First-principles data

crystal  symmetry  system  method  remark  enthalpy of formation [eV atom⁻¹]  experiment
Mg3YTe4  Cmmm  -  DFT-PBEsol  -  -0.9  -
Br$_6$MoV  R-3, rhombohedral  -  hybrid DFT (HSE06)  -  -1.0  -
La2Ni3MnGa4  P-4m2  -  MS-B86bl  doubtful: it includes the strain energy of another functional's geometry  -0.5  -
Br$_4$Na$_2$Sn  Cmmm, orthorhombic  -  WC  -  -1.5  -
Cd$_3$Se$_3$TeZn  R3m, rhombohedral  -  MACE-MPA-0 (machine-learned potential)  -  -0.6  -
AuCuFrKTe$_2$  P3m1, trigonal  -  DFT (r2SCAN)  -  -0.7  -
MgMn2B2  I4/mmm  -  hybrid DFT (HSE06)  doubtful: it relaxed to a cell whose proportions differ from the given one's by over 8%  0.2  -
GeNb$_2$Pt$_2$Si  Pmc2$_1$, orthorhombic  -  DFT-PBEsol  -  -0.7  -
TaS2  Fmm2  started as Cmm2  LDA+SOC  -  -1.2  TaS2 (P63/mmc): formation enthalpy = -354 kJ/mol (powder, Kubaschewski's thermochemical tables)
CaMnO$_3$  Cmcm, orthorhombic  -  DFT-PBEsol  -  -2.2  CaMnO3 (Pnma): formation enthalpy = -1238 kJ/mol (powder)
BiCa$_4$N$_2$SbZn$_2$  P4/mmm, tetragonal  -  DFT (r2SCAN)  -  -0.8  -
CoAu3In3Sn  Pmm2  spins ferromagnetic  DFT-PBEsol  -  -0.1  -
Cs$_2$SSr$_2$Te$_2$  C2/m, monoclinic  -  MACE-MPA-0+D3(BJ) (machine-learned potential)  -  -1.4  -
Al$_2$CS  R-3m, rhombohedral  -  r2SCAN-L  -  -0.5  -
GaNiV$_6$  Pm-3, cubic  -  SevenNet-0 (machine-learned potential)  -  -0.2  -
CuAu-ordered CuInS$_2$  P-4m2, tetragonal  -  RPA@r2SCAN  -  -0.7  CuInS2 (I-42d): formation enthalpy = -222 kJ/mol (give or take 0.034, from 902 to 1,110 K, by Knudsen-cell mass spectrometry)